Simulation summary

BaLa8Co4 in I4/m by r2SCAN meta-GGA => theoretical density 5.94 g cm⁻³, energy above the lowest-energy combination of other phases 86 meV/atom, cohesive energy 4.00 eV per atom, total density of states (TDOS) at EF 0.75 per eV per atom
monoclinic ZnCu2SiTeSe3 in Cm, (111)-oriented surface by r²SCAN+rVV10 => surface energy per unit area 0.58 J m⁻²
TbBiO3 in R3c by HSE06 hybrid DFT (remark: 4f levels left out) => calculated VBM–CBM gap 4.44 eV
MgAlH5 in C2221 by r²SCAN+rVV10 => cell volume per atom 8.8 Å³/atom
Pd8Se in I4/mmm by r2SCAN meta-GGA => theoretical density 11.32 g cm⁻³, energy above the lowest-energy combination of other phases 75 meV/atom, cohesive energy 3.95 eV per atom, total density of states (TDOS) at EF 1.32 per eV per atom
ZrMoN in P4/nmm by r²SCAN, from the optical spectrum => free-carrier plasma energy 5.03 eV
monoclinic FeY2Si2 in C2/m by r2SCAN meta-GGA => shear modulus of elasticity 68 GPa, modulus of elasticity in tension 163 GPa
orthorhombic Sc2Te in Pnma by r2SCAN meta-GGA => mean interband contribution to Im ε between 800 and 2500 nm 26.6, mean absorption cross section per unit volume of a small sphere in water at wavelengths from 700 to 1350 nm 7.8 μm² per μm³, mean absorption cross section per unit volume of a small sphere in water at wavelengths from 400 to 700 nm 18.9 μm² per μm³
hexagonal ScRbO2 in P6_3/mmc by r²SCANh => ε_inf 3.60, lowest zone-center optical phonon frequency 70 1/cm, highest optical phonon frequency for q → 0 including the nonanalytic term 614 1/cm
orthorhombic YCa2O3 in Immm by r²SCAN with the coupling to phonons => r2SCAN electronic specific heat coefficient γ, including any spin-orbit correction 4.50 mJ/(mol K²)
Th5SbTe4 in P4/mmm by r²SCAN+rVV10 => cell volume per atom 28.4 Å³/atom
γ-Ca2SiO4 by r²SCAN, at 300 K with vibrations => phonon-corrected volume V at 300 K from the r2SCAN meta-GGA 13.87 Å³/atom [measured: volume = 13.81 Å³/atom (diffraction)]